Calculated properties

Measurements on unstrained Ti2LiO4 (Fd-3m) find a volume of 10.55 Å³/atom (diffraction).
Q: What does GGA-PBEsol give for spinel Ti2LiO4 (space group Fd-3m) (+1.5% isotropic strain within the (001) plane)?
A: The mean atomic volume is 11 Å^3/atom.

Q: What does GGA-PBEsol give for ZrRbBr3 (space group P63/mmc)?
A: The enthalpy of formation is -1.5 eV atom⁻¹.

Q: What does GGA-PBEsol give for HfTiRu2O8 (space group P2/m) (+2.4% uniaxial strain along [100], other dimensions held) (remark: doubtful: the average over energy may be far from the value at the Fermi level itself, and can even change the other way)?
A: The density of states N(E) averaged over approximately E_F ± 0.4 eV is 0.654 states/eV per atom.

Task: estimate the GGA-PBEsol result for Sn2Zn3Pt3 (space group Pmm2).
Answer: density of states N(E) averaged over approximately E_F ± 0.2 eV 0.365 states/eV per atom